Na2MoBr6 (R-3, #148) by r²SCAN → DOS near E_F (about ±0.2 eV) 0.376 states/eV per atom, electron spin polarization in an energy window around E_F 100 %, largest on-site spin moment 1.687 μB
Rb3AlGa2O6 (C2/m, #12) by PBEsol → bulk modulus B_0 119 GPa
Ga3Al3Sb4As2 (P3m1, #156) by WC (remark: doubtful: the gap is so narrow that the bands may be inverted) → CBM effective mass 0.06 m_e
Lu2TeS (R3m), on the lattice of Sc2TeS by r²SCAN → DOS near E_F (about ±0.2 eV) 0.119 states/eV per atom
AgInSnTe2Se2 (P1, #1) by HSE06 → E_form -0.40 eV atom⁻¹
AgBC4P2N2 (Cmm2) by PET-OMAD-S (machine-learned potential) → volume 22.4 Å³ per atom
CaZnAsI (R-3m, #166) by PBEsol+D3(BJ) → CBM effective mass 0.15 m_e
Cr2Mn3Al (P4/mmm, #123), ε_biax = +3% in the (001) plane, all other strains zero by r²SCAN → average nearest-neighbor distance 2.444 Å, shortest Cr nearest-neighbour distance 2.394 Å, longest Cr bond length in the first coordination shell 2.503 Å
rhombohedral BaTiO3 (R3m), +1.5% uniaxial strain along [11-20] by LDA → volume 12.5 Å³ per atom [lab value: unstrained BaTiO3 (R3m): volume = 12.84 Å³/atom (diffraction)]
CaRhAl (P-62m) by LDA → E_form -0.65 eV atom⁻¹
BaAgSeF (P4/nmm), +3% uniaxial strain along [100], other dimensions held by HSE06 (remark: without LO-TO splitting) → highest optical phonon frequency at Γ 252 1/cm
Mg3ZnSTe3 (R3m, #160) by B3LYP → calculated E_g (direct) 2.797 eV
PF5 (P63/mmc, #194), pressure: 0.5 GPa by vdW-DF2 (remark: doubtful: the differences between the cells may be largely numerical noise or rounding) → lowest zone-center optical phonon frequency (negative if imaginary) 82.04 1/cm
Zr4InSiC2 (P-6m2, #187) by HSE06 (remark: doubtful: it includes the strain energy of another functional's geometry) → E_form -0.87 eV atom⁻¹
Ca2MgF6 (I4/mmm, #139) by r²SCAN → lowest zone-center optical phonon frequency (negative if imaginary) -50.04 1/cm, mean clamped-ion dielectric constant 2.201, mean long-wavelength refractive index 1.484, double refraction (n_e − n_o) -0.023
ScTaAg8 (P4/m, #83) by r²SCAN → lowest zone-center optical phonon frequency (negative if imaginary) 81.37 1/cm